DFT results

Task: estimate the r²SCAN result for hexagonal In3IrRhTi3 in P-6, hexagonal.
Answer: bulk modulus 142 GPa

Q: What does r²SCAN+rVV10 give for tetragonal CuK2Br4 in P4/mmm, tetragonal?
A: The bulk modulus is 14 GPa.

Q: What does r²SCAN give for monoclinic Ba(ClO3)2·H2O in C2/c, monoclinic?
A: The bulk modulus is 35 GPa.

Task: estimate the r²SCAN result for hexagonal NbTiB4 in P6/mmm, hexagonal.
Answer: bulk modulus 278 GPa

Task: estimate the r²SCAN result for orthorhombic Cu2SiSe3 in Cmc2_1, orthorhombic.
Answer: bulk modulus 72 GPa

Q: What does r²SCAN give for orthorhombic AuGeSe in Pca2_1, orthorhombic?
A: The bulk modulus is 84 GPa.

Task: estimate the r²SCAN result for LaNiZn4 in P-6m2.
Answer: bulk modulus 92 GPa

Q: What does r²SCAN give for tetragonal AlNi6Hf in P4/mmm, tetragonal?
A: The bulk modulus is 201 GPa.

Q: What does r²SCAN+rVV10 give for Ba2HgSb2 in Cmc21?
A: The bulk modulus is 33 GPa.

Q: What does r²SCAN+rVV10 give for tetragonal Sn4AuTe5 in I4/mmm, tetragonal?
A: The bulk modulus is 52 GPa.

Q: What does r²SCAN+U+rVV10 give for monoclinic Co2TeO3Cl2 in P2_1/m, monoclinic?
A: The bulk modulus is 54 GPa.

Q: What does r²SCAN give for orthorhombic PdRhRuTa in Pmmm, orthorhombic?
A: The bulk modulus is 273 GPa.

Q: What does r²SCAN give for tetragonal CoTa2 in I4/mcm, tetragonal?
A: The bulk modulus is 237 GPa.

Task: estimate the r²SCAN+U result for monoclinic CoSrF5 in C2/c, monoclinic.
Answer: bulk modulus 64 GPa

Q: What does r²SCAN give for Y3Mg3CuAuGa in P-6?
A: The bulk modulus is 68 GPa.

Task: estimate the r²SCAN+U result for rhabdophane-type CePO4.
Answer: bulk modulus 101 GPa
In the lab, CePO4 (P21/c) shows a bulk modulus of 121 GPa (polycrystal).

Task: estimate the r²SCAN result for hexagonal Fe6YGe6 in P6/mmm, hexagonal.
Answer: bulk modulus 128 GPa

Q: What does r²SCAN give for orthorhombic AuCo3Zr6Hf2 in C222, orthorhombic?
A: The bulk modulus is 110 GPa.

Q: What does r²SCAN+rVV10 give for rhombohedral Mg2CdBr6·12H2O in R-3, rhombohedral?
A: The bulk modulus is 14 GPa.

Q: What does r²SCAN give for orthorhombic Zr6ZnN4 in Cmcm, orthorhombic?
A: The bulk modulus is 194 GPa.

Task: estimate the r²SCAN result for orthorhombic Al4NiCoSc2 in Amm2, orthorhombic.
Answer: bulk modulus 114 GPa

Q: What does r²SCAN give for Zr2Ag3Al2 in Cmmm?
A: The bulk modulus is 104 GPa.

Task: estimate the r²SCAN+rVV10 result for monoclinic Al2Ag2Te3Se in C2, monoclinic.
Answer: bulk modulus 52 GPa

Q: What does r²SCAN give for Rb2Pt(IO3)6 in R-3?
A: The bulk modulus is 28 GPa.